Q: What does r²SCAN give for a slab model of the (010) surface of Pb3Sn2Se5 (~9 Å thick ({100} of the parent cubic lattice), outermost Sn replaced by Ge)?
A: The ionization potential is 4.48 eV.

Task: estimate the HSE06 result for ScZrS3 (space group P-6c2, #188).
Answer: energy of formation -1.91 eV per atom

Task: estimate the BEEF-vdW result for a sheet of LaTlI.
Answer: electron affinity 3.77 eV

Q: What does r²SCAN give for the (110) face of BaAu2Al3 (space group C2/m, #12) (12.5 Å slab)?
A: The density of states within about 0.2 eV of the Fermi level is 0.448 states/eV per atom.

Task: estimate the MGGAC result for HfAlC2 (space group P4/mmm, #123).
Answer: density of states within about 0.2 eV of the Fermi level 0.588 states/eV per atom and mean Fermi velocity 4.399 10⁵ m/s

Task: estimate the r2SCAN+rVV10 result for Co8Ga7Ni (space group Cmmm) (middle pair) (remark: doubtful: it includes the strain energy of another functional's geometry).
Answer: interaction energy of the pair (negative for attraction) 0.190 eV

Task: estimate the r2SCAN+D3(BJ) result for neutral interstitial H (H_i) in K2IrF6 (space group P-3m1, #164) (27-atom cell, μi = μi(pure element)) (remark: doubtful: it includes the strain energy of another functional's geometry).
Answer: defect formation energy -0.25 eV

Q: What does GGA-PBEsol give for a Ge dopant on a Sn site (Ge_Sn) (site 2 of 3) in AuCu2Sn3 (space group P-3m1, #164) (1 out of 18)?
A: The substitution energy is 0.40 eV.

Q: What does GGA-PBEsol give for Ba4Sr2Ca3 (space group C2/m, #12)?
A: The elastic Debye temperature is 124.0 K.

Q: What does GGA-PBEsol give for alpha-ZrSi (space group Pnma)?
A: The volume is 17.3 Å³ per atom.
When it is measured, the volume is 17.41 Å³/atom (diffraction).

Q: What does BLYP give for a Bi dopant on a Te site (Bi_Te) in MgCd3Te4 (space group P-43m, #215) (1 out of 16) (remark: doubtful: it includes the strain energy of another functional's geometry)?
A: The substitution energy is 1.98 eV.

Task: estimate the MS-PBEl result for Pd2SeS3 (space group P21, #4).
Answer: density of states within about 0.4 eV of the Fermi level 0.170 states/eV per atom